Calculated properties

[BEEF-vdW] CeAs₅ [P2₁/m, no. 11], on the lattice of CeP5: calculated energy gap = 0.00 eV
[GLLB-SC] CaMg2CdTe3Se [C2/m]: calculated energy gap = 1.31 eV
[HSE06] wurtzite-stannite Cu₂MgSiSe₄: calculated energy gap = 2.13 eV
[rev-vdW-DF2] GeTiSe₃ [R3̄, no. 148], at 3 GPa: calculated energy gap = 0.00 eV
[r²SCAN50] InSb₃S₂Te₄ [Pm, no. 6], -1% biaxial strain in the (001) plane (remark: doubtful: the step to a band edge, which was taken from another method's bands, may not hold here): calculated energy gap = 1.94 eV
[WC] HfAg5 [P4/mmm]: calculated energy gap = 0.00 eV
[r²SCAN] AgKRbSb [P6̄m2, no. 187]: calculated energy gap = 0.00 eV
[WC] PbSrBa [P4/nmm, no. 129], on the lattice of BaCaPb: calculated energy gap = 0.00 eV
[DD-PBE0] tetragonal tungsten bronze Nb₅LaK₂O₁₅ [P4/mbm, no. 127]: calculated energy gap = 3.54 eV
[OFR2] RuNiIr₆ [Cmmm, no. 65]: calculated energy gap = 0.00 eV
[LDA] CdHfO₃ (cadmium hafnate) [R3̄, no. 148]: calculated energy gap = 2.87 eV
[HSE06] pre-perovskite PTO [I4/m, no. 87]: calculated energy gap = 3.48 eV
[SCAN+rVV10] NiAuIn [Imma]: calculated energy gap = 0.00 eV
[mTASK] PdNiSc₂ [P4/mmm, no. 123]: calculated energy gap = 0.00 eV
[r²SCAN] Sn₇S₅SeTe [R3m, no. 160], on the lattice of Pb7S5SeTe: calculated energy gap = 0.40 eV
[HSE06] SnTi₂S₃Se₃ [P3m1, no. 156], -1.5% uniaxial strain along [1-100], other dimensions held: calculated energy gap = 0.00 eV
[HSE06] GaFe₅ [P4/mmm, no. 123]: calculated energy gap = 0.00 eV
[r²SCAN] Fe₅Nb₄Ge [P4/mmm, no. 123]: calculated energy gap = 0.00 eV
[HSE12s] BiAgSr₂ [P4/mmm, no. 123], started as P4/mmm (form 1): calculated energy gap = 0.00 eV
[LDA] In₂Au₂AgNi [P3m1, no. 156]: calculated energy gap = 0.00 eV
[r²SCAN] ZnPb₂Ge₂O₇ [P4̄2₁m, no. 113]: calculated energy gap = 2.75 eV
[GW (G₀W₀@r²SCAN)] Cd₄Mg₂Se₂S₃Te [Cm, no. 8], +1.8% shear strain between [100] and [010]: calculated energy gap = 2.21 eV
[HSE06] B1 cadmium oxide, -1% biaxial strain in the (001) plane (remark: doubtful): calculated energy gap = 0.84 eV [expt.: unstrained CdO (Fm-3m): band gap = 0.84 eV (100 K, thermoreflectance)]
[HSE06] Hg₃CdBe₃S₇ [R3m, no. 160]: calculated energy gap = 1.21 eV
[HSE06+D3(BJ)] Mo₂TiS₈ [P3̄m1, no. 164], at 2 GPa: calculated energy gap = 0.40 eV
[GGA-PBEsol] Al₃Fe₈ [R3̄m, no. 166], no spin: calculated energy gap = 0.00 eV
[HSE06] PtPbH6 [R-3m]: calculated energy gap = 3.80 eV
[HSE06] Ba2La2O5 [P4/mmm], on the lattice of Ba2Y2O5: calculated energy gap = 3.11 eV
[HSE06] NbTaAs₂ [Imm2, no. 44], -2.4% biaxial strain in the (001) plane: calculated energy gap = 0.00 eV
[RS-DDH] HgCl₂ (mercury(II) chloride) [Pnma, no. 62]: calculated energy gap = 5.37 eV [expt.: band gap = 4.4 eV]
[WC] Sc2TiGe [Cmcm], on the lattice of TiNb2Ge: calculated energy gap = 0.00 eV
[DD-r²SCANH] MoSr₂O₅ [I4mm, no. 107], on the lattice of Ba2MoO5: calculated energy gap = 6.42 eV